Simulation summary

| Compound | Symmetry | Case | Method | Remark | Result | observed |
|---|---|---|---|---|---|---|
| InGa3N3Sb | P3m1 | -1% biaxial strain in the (0001) plane | DFT (LDA) | - | density of states N(E) averaged over approximately E_F ± 0.2 eV 0.144 states/eV per atom | - |
| CaAgGaSb2 | P3m1 | +2% biaxial strain in the (0001) plane | MACE-MPA-0 (machine-learned potential) | - | V/N 28.5 Å³/atom | - |
| Ge2HfZrO6 | R3m | at 6 GPa | HSE06@PBE | - | calculated bandgap energy 4.80 eV | - |
| LiC | Immm | +1% biaxial strain in the (010) plane | DFT-PBEsol | - | electron effective mass m* 0.58 m0 | - |
| Cu3In | Pm-3m | - | DFT-PBEsol | - | V/N 13.6 Å³/atom | - |
| 4H-germanium carbide | - | started as P63mc | GFN1-xTB (tight binding) | - | calculated bandgap energy 3.01 eV | - |
| β-tin Si | I41/amd | +4.5% uniaxial strain along [110], other dimensions held | DFT-PBE | - | min. optical phonon freq. at Γ (imag. as negative) 134.4 cm-1 | - |
| ZrTa3WC5 | Cm | +1.5% biaxial strain in the (010) plane, other dimensions held | DFT-PBEsol | - | calculated bandgap energy 0.00 eV | - |
| h-boron nitride | - | +1.5% uniaxial strain along [1-100] | GFN1-xTB (tight binding) | - | electron effective mass m* 0.72 m0 | - |
| Sn5C3 | Pm | at 3 GPa | PET-OMat-S (machine-learned potential) | - | V/N 18.8 Å³/atom | - |
| CuPbAl2S5 | P3m1 | - | rev-vdW-DF2 | - | calculated bandgap energy 0.00 eV | - |
| ScAu2FeO4 | C2/m | -1% biaxial strain in the (001) plane | PBE0 | - | net spin moment 0.00 μB per atom | - |
| tetragonal BTO | P4mm | -3% biaxial strain in the (100) plane | SevenNet-0 (machine-learned potential) | without LO-TO splitting | highest phonon wavenumber at q = 0 (without LO–TO splitting) 557 cm-1 | unstrained BaTiO3 (tetragonal perovskite, P4mm): highest zone-centre phonon 520 cm⁻¹ (powder, 300 K, Raman spectroscopy) |
| K2NiO2 | I4/mmm | -2% biaxial strain in the (001) plane | PET-OMat-S (machine-learned potential) | - | ΔE vs. the undeformed cell 2.643 meV/atom; mean in-plane normal stress in the tension-positive convention -1.094 GPa | - |
| HfNbC2 | P4/mmm | - | DFT-PBE | - | volumetric mass density 10.35 g/cc; mean nearest-neighbor separation 2.272 Å; a-axis lattice constant 3.230 Å; unit cell dimension c 4.545 Å; ⟨d⟩ from the Nb site to its 6 NNs 2.280 Å | - |
| Sr2CdAlBi4 | I-4m2 | - | PET-OMAD-S (machine-learned potential) | without LO-TO splitting | highest phonon wavenumber at q = 0 (without LO–TO splitting) 207 cm-1 | - |
| ordered Sn0.5Si0.5O2 | Cmmm | +1% biaxial strain in the (001) plane, other dimensions held | DFT-PBEsol | - | calculated lowest direct band-gap energy E_dir 1.833 eV | - |
| Co3Al | P-6m2 | - | DFT-PBEsol | - | a-axis lattice constant 2.565 Å; unit cell dimension c 7.780 Å; volumetric mass density 7.634 g/cc; mean nearest-neighbor separation 2.429 Å | - |
| zinc-blende scandium nitride | F-43m | - | DFT-PBE | - | V/N 14.6 Å³/atom | ScN (Fm-3m): volume 11.39 Å³/atom (diffraction) |
| lutetium tantalate | P-4m2 | - | MACE-MPA-0 (machine-learned potential) | - | min. optical phonon freq. at Γ (imag. as negative) -123.3 cm-1 | - |
| AgAuBi2 | Immm | - | MACE-MPA-0 (machine-learned potential) | - | bulk modulus K 53 GPa | - |
| potassium cadmium trichloride | Pm-3m | - | PBEsol+D3 | - | V/N 26.8 Å³/atom | - |
| Sn2SiGeO8 | Immm | +3% biaxial strain in the (001) plane | DFT-PBE | - | V/N 11.3 Å³/atom | - |
| W2MoS6O3 | Cmmm | at 3 GPa | DFT-PBEsol | - | a-axis lattice constant 9.001 Å; lattice parameter b 15.60 Å; unit cell dimension c 3.748 Å; volumetric mass density 4.444 g/cc; mean nearest-neighbor separation 2.098 Å; shortest center-to-vertex distance in the O coordination polyhedron 1.874 Å | - |